Simulation summary

optB88-vdW gives a nanosheet of 1T-tantalum disulfide (space group P-3m1, #164) (2 layers) a density of states within about 0.2 eV of the Fermi level of 0.521 states/eV per atom.
In the lab, the (110) surface of GaP (F-43m) shows an ionisation energy of 5.95 eV ((110) face). rSCAN gives 3C-gallium phosphide(110) (5.8 Å film) an ionization energy of 5.70 eV.
GGA-PBE predicts that rock-salt cadmium oxide has a density of states within about 0.4 eV of the Fermi level of 0.051 states/eV per atom.
WC predicts that ordered Ga0.75Al0.25N(010) (space group Cm, #8) (6.4 Å film) has an ionization energy of 5.88 eV.
HSEsol gives Pb4S2SeTe (space group R3m) a calculated widest gap near the Fermi level of 0.874 eV and a calculated gap between filled and empty levels of 0.874 eV.
rev-vdW-DF2 predicts that rock-salt nickel oxide (remark: doubtful) has a density of states within about 0.2 eV of the Fermi level of 0.868 states/eV per atom and a mean Fermi velocity of 4.333 10⁵ m/s.
GGA-PBEsol gives a neutral Hf-on-Zr antisite in Hf2ZrCN2 (space group P3m1) (24-atom cell) a mean outward shift of the defect site's first shell of neighbours of -0.022 Å and a largest shift of a host atom of 0.028 Å.
PBE+SOC predicts that a nanosheet of ZrSeTe (space group P3m1, #156) (2 layers) has a density of states within about 0.2 eV of the Fermi level of 0.265 states/eV per atom.